Li2Na2AsBr (R3m) / PET-MAD-S 1.6 (machine-learned potential) (remark: without LO-TO splitting) / highest Γ-point phonon frequency 425 cm^-1
Mo2WTaSe8 (P-6m2) / GFN1-xTB (tight binding) (remark: without LO-TO splitting) / highest Γ-point phonon frequency 300 cm^-1
W3Fe5 (Im-3m) / EAM (force field) (remark: without LO-TO splitting) / highest Γ-point phonon frequency 300 cm^-1
ordered Sn0.5Ge0.5Se0.5Te0.5 (R3m), +3% strain along the [0001] axis, no transverse cell relaxation / MACE-MPA-0 (machine-learned potential) (remark: without LO-TO splitting) / highest Γ-point phonon frequency 172 cm^-1
CuMg4O5 (I4/m) / MACE-MPA-0 (machine-learned potential) (remark: without LO-TO splitting) / highest Γ-point phonon frequency 475 cm^-1
ordered In0.5Al0.5P (P-4m2), -2% uniaxial deformation along [001] / GFN1-xTB (tight binding) (remark: without LO-TO splitting) / highest Γ-point phonon frequency 371 cm^-1
InGaS2 (P-3m1), -0.75% biaxial strain in the (0001) plane / PBE+D3(BJ) (remark: without LO-TO splitting) / highest Γ-point phonon frequency 328 cm^-1
InBiAu2O4 (P-3m1) / MACE-MPA-0 (machine-learned potential) (remark: without LO-TO splitting) / highest Γ-point phonon frequency 545 cm^-1
ordered Hg0.5Zn0.5S0.5Se0.5 (P3m1) / DFT-PBEsol (remark: without LO-TO splitting) / highest Γ-point phonon frequency 293 cm^-1
Mg2SnGeO6 (R3) / PET-OMat-S (machine-learned potential) (remark: without LO-TO splitting) / highest Γ-point phonon frequency 630 cm^-1
Sc2YN3 (Immm) / DFT-PBEsol (remark: without LO-TO splitting) / highest Γ-point phonon frequency 549 cm^-1
CsCl-type RhMn / DFT-PBEsol (remark: without LO-TO splitting) / highest Γ-point phonon frequency 234 cm^-1
VAlO3 (Pm-3m) / PET-OMat-S (machine-learned potential) (remark: without LO-TO splitting) / highest Γ-point phonon frequency 843 cm^-1
Sn2CaPbO6 (P4/mmm) / MACE-MPA-0 (machine-learned potential) (remark: without LO-TO splitting) / highest Γ-point phonon frequency 752 cm^-1
TiSiC2 (R3m), +1% uniaxial deformation along [0001] / DFT-PBE (remark: without LO-TO splitting) / highest Γ-point phonon frequency 727 cm^-1
TaSiC2 (P3m1) / MACE-MPA-0 (machine-learned potential) (remark: without LO-TO splitting) / highest Γ-point phonon frequency 781 cm^-1
AlSc2N3 (Immm), (001) plane strained biaxially by +3% / DFT (r2SCAN) (remark: without LO-TO splitting) / highest Γ-point phonon frequency 612 cm^-1
NbBiBa2O6 (Amm2) / MACE-MPA-0 (machine-learned potential) (remark: without LO-TO splitting) / highest Γ-point phonon frequency 705 cm^-1
ordered Hg0.5Zn0.5S0.5Te0.5 (P3m1), P = 3 GPa / SevenNet-0 (machine-learned potential) (remark: without LO-TO splitting) / highest Γ-point phonon frequency 269 cm^-1
hexagonal molybdenum phosphide / DFT-PBEsol (remark: without LO-TO splitting) / highest Γ-point phonon frequency 411 cm^-1; vs lab value: highest zone-centre phonon = 409 cm⁻¹ (single crystal, Raman at room temperature)
Sn2YKO6 (I-42m) / MACE-MPA-0 (machine-learned potential) (remark: without LO-TO splitting) / highest Γ-point phonon frequency 703 cm^-1
TaBiSe4 (I41/a) / PET-MAD-S 1.6 (machine-learned potential) (remark: without LO-TO splitting) / highest Γ-point phonon frequency 248 cm^-1
lithium niobate (LiNbO3) (P4mm), +2.25% shear, axes [001] and [110] / MACE-MPA-0 (machine-learned potential) (remark: without LO-TO splitting) / highest Γ-point phonon frequency 738 cm^-1; vs lab value: unstrained LiNbO3 (R-3): highest zone-centre phonon = 738 cm⁻¹ (powder, Raman scattering)
Cd4RbP3 (R-3m) / PET-OMat-S (machine-learned potential) (remark: without LO-TO splitting) / highest Γ-point phonon frequency 259 cm^-1
AlIn5Sb4As2 (Cm) / r2SCAN+D3(BJ)-ATM (remark: without LO-TO splitting) / highest Γ-point phonon frequency 307 cm^-1
FeTaSb (F-43m), keeping the VFeSb lattice / DFT (LDA) (remark: without LO-TO splitting) / highest Γ-point phonon frequency 328 cm^-1
HfSSe (P3m1), +1.5% uniaxial strain along [1-100] / rev-vdW-DF2 (remark: without LO-TO splitting) / highest Γ-point phonon frequency 298 cm^-1
SnZr3O8 (Immm) / DFT-PBEsol (remark: without LO-TO splitting) / highest Γ-point phonon frequency 758 cm^-1
ordered Ga0.5Al0.5As (P3m1) / SCAN (remark: without LO-TO splitting) / highest Γ-point phonon frequency 366 cm^-1
YInSc2N4 (P4/mmm) / SevenNet-0 (machine-learned potential) (remark: without LO-TO splitting) / highest Γ-point phonon frequency 536 cm^-1
Zr3Si5C8 (P3m1) / SevenNet-l3i5 (machine-learned potential) (remark: without LO-TO splitting) / highest Γ-point phonon frequency 818 cm^-1
KTe2Se6 (R-3m) / PET-MAD-S 1.6 (machine-learned potential) (remark: without LO-TO splitting) / highest Γ-point phonon frequency 187 cm^-1